Calculated properties

Within DFT-PBEsol, the Mg-Cu-Al compound Mg6CuAl (Amm2, #38) is found to have a volume of 19.5 Å³ per atom.
Within PET-MAD-S 1.6 (machine-learned potential), the Fr-Rb-Ag-Bi compound FrRb2Ag3Bi2 (R-3m, #166) is found to have a volume of 37.1 Å³ per atom.
In3AlN2P2 (Amm2) was studied in PBEsol+D3, where its volume equals 18.7 Å³ per atom.
Within AM05, Rb2ZnSe2 (Ibam) is found to have a volume of 32.4 Å³ per atom.
Within HSE03+SOC, In4NAs3 (Pmm2) is found to have a volume of 24.7 Å³ per atom.
Ti2Si3C5 (P3m1, #156) was studied in DFT (r2SCAN), where its volume equals 11.4 Å³ per atom.
W (+2.25% axial strain in the [110] direction) was studied in PET-MAD-S 1.6 (machine-learned potential), where its volume equals 16.1 Å³ per atom. When unstrained W (Im-3m) is measured, the volume is 15.85 Å³/atom (298 K, diffraction).
Within DFT-PBEsol, zinc-blende GaSb (F-43m) (+3% biaxial strain in the (110) plane) is found to have a volume of 29.8 Å³ per atom.
KIrS2 (R3m) (+1.5% uniaxial strain along [0001]) was studied in hybrid DFT (HSE06), where its volume equals 20.3 Å³ per atom.
orthorhombic WB (-1.2% axial strain in the [010] direction) was studied in HISS, where its volume equals 10.1 Å³ per atom. In the lab, unstrained WB (I41/amd) shows a volume of 10.27 Å³/atom (diffraction).
RbNaAg2Se2 (rubidium sodium silver selenide) (P-3m1, #164) was studied in PET-OMAD-S (machine-learned potential), where its volume equals 24.8 Å³ per atom.
MgZn2Se3 (magnesium zinc selenide) (P31m, #157) was studied in DFT-PBEsol, where its volume equals 23.6 Å³ per atom.
Ti2Pt2Ni2InAl (P-4m2) (-0.5% uniaxial strain along [001]) was studied in DFT-PBEsol, where its volume equals 14.5 Å³ per atom.
Ta6CSb (R-3) was studied in DFT-PBEsol, where its volume equals 16.7 Å³ per atom.
Within DFT-PBEsol, the Ca-Ga compound CaGa6 (P4/mmm, #123) is found to have a volume of 19.5 Å³ per atom.
the Ti-Nb-Ru compound Ti3NbRu4 (Pmmm, #47) was studied in PET-MAD-S 1.6 (machine-learned potential), where its volume equals 15.0 Å³ per atom.